DFT results

NaLiTa2O6 [Fm-3m]
functional: DFT (PBEsol)
heat of formation: -2.7 eV/atom

LiGaS2 [Pmmm]
functional: PET-OMAD-S (machine-learned potential)
heat of formation: -0.6 eV/atom

Ba2HgSnH8 [P4mm]
functional: PBE+D3
average DOS within approximately ±0.4 eV of the Fermi level: 0.097 states/eV per atom

Au6CdZrSe6 [R3], at 4 GPa
functional: DFT (PBEsol)
volume per atom: 21 Å^3/atom

perovskite LuCrO3
functional: PBE0
remark: not the ground state
calculated electronic band gap: 4.9 eV

wurtz-stannite Li2CdSnS4, +1.5% equibiaxial strain in (010)
functional: SevenNet-0 (machine-learned potential)
volume per atom: 24 Å^3/atom
observed: unstrained Li2CdSnS4 (Pmn21): volume 22.48 Å³/atom (296 K, diffraction)

AlTaO4 [Cmc21], at 10 GPa
functional: r2SCAN meta-GGA
mass density: 6.742 g cm⁻³
mean nearest-neighbour (NN) spacing: 1.817 angstrom
Al-site bond length averaged over the 7 nearest neighbours: 2.167 angstrom
observed: AlTaO4 (alumotantite, Pbcn) at ambient pressure: density 7.47 g/cm³

PdTiMoSe6, ultrathin sheet, biaxially strained in plane by +1.2%
functional: DFT (PBE)
mean nearest-neighbour (NN) spacing: 2.532 angstrom
out-of-plane distance between the outermost atoms: 3.853 angstrom
smallest first-neighbour distance of palladium: 2.472 angstrom
longest Pd–neighbour distance in the first coordination sphere: 2.493 angstrom

Al3Ta3N8 [P-6], at 5 GPa
functional: DFT-LDA
remark: doubtful
orientationally averaged effective hole mass (harmonic average): 1.394 m0

Hf2VMoN4 [P4mm]
functional: PET-OMat-S (machine-learned potential)
remark: not the ground state
volume per atom: 11 Å^3/atom

Be3Cd2Zn2Te7 [R3m]
functional: MACE-MPA-0+D3(BJ) (machine-learned potential)
bulk modulus: 54 GPa

Fe3NiB2 [Fmm2], -2% uniaxial strain along [001]
functional: DFT-LDA
average DOS within approximately ±0.2 eV of the Fermi level: 0.839 states/eV per atom
DOS spin polarization near EF: -22.97 %
maximum local spin moment: 1.940 μB

Zn2SnGeO6 [C2/m], uniaxially strained by +1% along [001]
functional: DFT (PBEsol)
electron effective mass m*: 0.22 m0

ordered Zr0.2Ti0.8N [Immm], +2% equibiaxial strain in (001)
functional: LAK
average DOS within approximately ±0.2 eV of the Fermi level: 0.431 states/eV per atom

MoAlGe [P3212], -1.2% equibiaxial strain in (0001)
functional: DFT (PBEsol)
strain component in the direction normal to (0001): 0.510 %

ZrSi3Ge4 [P3m1]
functional: PET-OMAD-S (machine-learned potential)
remark: without LO-TO splitting
highest phonon wavenumber at q = 0 (without LO–TO splitting): 380 cm^-1

TiVO4 [Cmmm], -2.4% equibiaxial strain in (100)
functional: DFT-LDA
net magnetization: 0.2 μ_B/atom

Cr2CoGa [Fm-3m], 6 GPa
functional: RPBE
net magnetization: 1.4 μ_B/atom

Ge2NbSbTe5 [P3m1]
functional: DFT-LDA
calculated electronic band gap: 0.0 eV

CsKPtCl3Br3 [R3m], in the unit cell of CsRbPtCl3Br3
functional: r2SCAN meta-GGA
single-crystal elastic constant C33: 23.10 GPa
single-crystal elastic constant C44: 5.80 GPa

Heusler Co2MnSi [Fm-3m]
functional: DFT (PBEsol)
average DOS within approximately ±0.2 eV of the Fermi level: 0.300 states/eV per atom
mean magnitude of the group velocity on the Fermi surface: 5.189 10⁵ m/s
DOS spin polarization near EF: 97.04 %
maximum local spin moment: 2.932 μB
observed: ordered moment 3.6 μB (L21, for Mn)

Zr4CN3 [Pm-3m]
functional: r2SCAN meta-GGA
volume per atom: 12 Å^3/atom

Mg6SeTe5 [Cmmm], +2.4% equibiaxial strain in (001)
functional: MACE-MPA-0 (machine-learned potential)
remark: without LO-TO splitting
highest phonon wavenumber at q = 0 (without LO–TO splitting): 190 cm^-1

Al4P3Sb [Amm2]
functional: DFT (PBEsol)
electron effective mass m*: 0.30 m0